With r2SCAN+D3, we obtain for C15 ZrZn2 in Fd-3m a cell volume per atom of 16.2 A^3/atom. In experiments on it, the volume is 16.86 Å³/atom (diffraction). Calculations on C14 Laves phase NbFe₂ with r2SCAN-L yield a cell volume per atom of 13.2 A^3/atom. With PBE0, we obtain for AlH3 in R-3c a cell volume per atom of 8.3 A^3/atom. In experiments on AlH3 (Pnnm), the volume is 9.52 Å³/atom (293 K, diffraction). Calculations on C14 ScFe2 in P63/mmc with HSE06+D3 yield a cell volume per atom of 14.9 A^3/atom. Experiment gives ScFe2 (Fd-3m) a volume of 14.53 Å³/atom (diffraction). With MS2, we obtain for rubidium tetrachloroaurate in C2/c a cell volume per atom of 30.3 A^3/atom. Experimentally, it has a volume of 29.33 Å³/atom (diffraction). Calculations on BaV₂O₆·H₂O in P2₁2₁2₁ with rev-vdW-DF2 yield a cell volume per atom of 13.6 A^3/atom. Calculations on manganese metasilicate clinopyroxene with PBE0 yield a cell volume per atom of 11.7 A^3/atom. When it is measured, the volume is 11.39 Å³/atom (diffraction). Calculations on 2D layered perovskite cesium antimony iodide with PBE0 yield a cell volume per atom of 48.5 A^3/atom. When it is measured, the volume is 45.73 Å³/atom (diffraction). With SCAN, we obtain for Cd1 Cs1 In1 Te3 in C2/c a cell volume per atom of 40.9 A^3/atom. In experiments on it, the volume is 39.58 Å³/atom (293 K, diffraction). Calculations on Ce1 Na1 P2 Se6 in P2₁/c with r2SCAN+D4 yield a cell volume per atom of 25.4 A^3/atom. Experimentally, Ce1 Na1 P2 Se6 (P21/c) has a volume of 25.52 Å³/atom (293 K, diffraction). Calculations on PrB6 in Pm-3m with r2SCAN-L yield a cell volume per atom of 10.1 A^3/atom. Experimentally, PrB6 (Pm-3m) has a volume of 10.00 Å³/atom (diffraction). With PBEsol, at 300 K with vibrations, on the crystal relaxed again in that, we obtain for diopside (calcium magnesium metasilicate) in C2/c a cell volume per atom of 11.2 A^3/atom. Experimentally, it has a volume of 10.96 Å³/atom (297 K, diffraction). With r2SCAN+D3, we obtain for spinel LiTi₂O₄ in Fd3̄m a cell volume per atom of 10.4 A^3/atom. As measured, it has a volume of 10.55 Å³/atom (diffraction). Calculations on NaCl-type rubidium bromide with MS2 yield a cell volume per atom of 41.1 A^3/atom. Measurements on it find a volume of 40.65 Å³/atom (diffraction). Calculations on B4 Cr3 in Immm with PBE0 yield a cell volume per atom of 8.5 A^3/atom. As measured, B4 Cr3 (Immm) has a volume of 8.20 Å³/atom (diffraction). With rev-vdW-DF2, we obtain for CdCl2-type nickel chloride in R3̄m a cell volume per atom of 19.5 A^3/atom. Measurements on it find a volume of 20.31 Å³/atom (diffraction).